{"compound": "Rb₂NaAuO", "space_group": "P4/mmm", "method": "PBEsol", "remark": "doubtful", "average ε∞": 4.987, "long-wavelength refractive index n∞ averaged over polarisation directions": 2.233}
{"compound": "lithium orthoarsenate", "space_group": "I4̄2m", "method": "HSE06", "electron effective mass m* [mₑ]": 0.56}
{"compound": "ordered Zr₀.₂₅Ti₀.₇₅S₂", "space_group": "P1", "method": "r2SCAN", "hole effective mass (harmonic mean over directions) [mₑ]": 0.399, "highest Γ-point phonon frequency of the simulation cell [cm^-1]": 407.2, "TiS₂–ZrS₂ mixing energy (P21/c endmembers as reference) [meV/atom]": 14.19}
{"compound": "ordered Ta₀.₅Nb₀.₅C", "space_group": "I4₁/amd", "method": "PBEsol", "atomic volume [Å^3/atom]": 11.0}
{"compound": "Mg5S4Se", "space_group": "R3m", "method": "r2SCAN", "theoretical band gap [eV]": 3.42}
{"compound": "Ge2SiC", "space_group": "Pmm2", "system": "+3% biaxial strain in the (001) plane, other dimensions held", "method": "HSE06", "theoretical band gap [eV]": 0.00}
{"compound": "Rb2SnCl2Br4", "space_group": "C2/m", "method": "LDA", "electron effective mass m* [mₑ]": 0.41}
{"compound": "TiNiIn", "space_group": "P63/mmc", "method": "HSE06", "density of electronic states g(E) within roughly 0.2 eV on either side of the Fermi level [states/eV per atom]": 0.486}
{"compound": "ordered Zr₀.₇₅Ti₀.₂₅S₂", "space_group": "R3̄m", "method": "HISS+SOC", "theoretical band gap [eV]": 1.63}
{"compound": "Mg₂GaPN₄", "space_group": "Pmn2₁", "method": "r2SCAN+D3(BJ)", "remark": "without LO-TO splitting", "highest optical phonon frequency at Γ [cm^-1]": 946}
{"compound": "HfTiGe₂Si₂", "space_group": "C2", "method": "PET-OMAD-S (machine-learned potential)", "bulk modulus K [GPa]": 125}
{"compound": "InGa5P6", "space_group": "P3m1", "method": "PBEsol", "second-order elastic constant C13 [GPa]": 36.54, "second-order elastic constant C33 [GPa]": 179.5, "second-order elastic constant C44 [GPa]": 38.19, "polycrystalline Poisson's ratio ν (Hill average)": 0.254, "Vickers hardness predicted by an empirical model [GPa]": 7.128, "longitudinal sound velocity vl (polycrystalline) [km/s]": 5.779}
{"compound": "In₃Al₃P₅As", "space_group": "Cm", "system": "constrained to the In₃Al₃P₅Sb lattice", "method": "PET-OMat-S (machine-learned potential)", "remark": "without LO-TO splitting", "highest optical phonon frequency at Γ [cm^-1]": 400}
{"compound": "zincblende boron nitride", "system": "+2.4% biaxial strain parallel to (110), zero out-of-plane strain", "method": "GFN1-xTB (tight binding)", "theoretical band gap [eV]": 8.97, "measured": "unstrained BN (zincblende, F-43m): band gap = 6.4 eV (300 K, indirect)"}
{"compound": "rock-salt SrO", "space_group": "Fm-3m", "system": "+0.75% uniaxial strain along [001]", "method": "PET-OMat-S (machine-learned potential)", "atomic volume [Å^3/atom]": 17.7, "measured": "unstrained SrO (Fm-3m): volume = 17.01 Å³/atom (diffraction)"}
{"compound": "CsAg₂RhF₆", "space_group": "R3̄", "system": "uniaxial strain ε = -0.8% along [112̄0]", "method": "rev-vdW-DF2", "ΔE vs. the undeformed cell [meV/atom]": 0.153, "σ_uniaxial (tensile > 0) [GPa]": -0.312}